Simulation summary

At the HSE06@PBE level, Cd3F2Br2Cl2 (No. 69) (-1% uniaxial strain along [010]) shows a calculated VBM–CBM gap of 3.59 eV.
According to GFN1-xTB (tight binding), In3Ga2AlP6 (P3m1) (+1.2% biaxial strain in the (0001) plane) has an average volume per atom of 24.4 Å³/atom.
At the DFT-r2SCAN level, Co3Te4 (Fd-3m) (+1% biaxial strain in the (001) plane) shows a calculated VBM–CBM gap of 0.00 eV.
As measured, AlSb (F-43m) has a hole mass of 0.4 m_e (mean value). At the PBE+D3 level, zinc-blende AlSb shows a harmonic mean of the directional hole effective masses of 0.176 m₀.
When AlN (wurtzite, P63mc) is measured, the bulk modulus is 208 GPa (powder, high-pressure XRD). According to DFT-PBE, AlN (P63/mmc) has a B0 of 241 GPa.
At the PET-OMat-S (machine-learned potential) level, CoAg2Al5 (No. 164) shows a C44 of 22.47 GPa, a Poisson's ratio (Hill) of 0.362, a longitudinal sound speed in the polycrystalline material of 4.837 km s⁻¹, a shear sound speed (polycrystalline) of 2.251 km s⁻¹ and an elastic Debye temperature θD of 301.9 K.
At the DFT-r2SCAN level, ScAlO3 (No. 155) (remark: doubtful) shows a harmonic mean of the directional hole effective masses of 1.760 m₀.
At the PET-OMAD-S (machine-learned potential) level, In6N5P (No. 156) shows a formation energy per atom of 0.03 eV atom⁻¹.
According to PET-OMAD-S (machine-learned potential), Cd2TiSnO6 (No. 146) (-1% biaxial strain in the (0001) plane) has an average volume per atom of 12.3 Å³/atom.
According to rev-vdW-DF2, ZrSSe (No. 156) has an average volume per atom of 23.8 Å³/atom.
According to DFT-PBEsol, SiSn (I-4m2) has an average volume per atom of 21.0 Å³/atom.
As measured, MgCu2O3 (Pmmn) has a volume of 9.94 Å³/atom (diffraction). At the DFT-PBE level, MgCu2O3 (No. 36) shows an average volume per atom of 12.0 Å³/atom.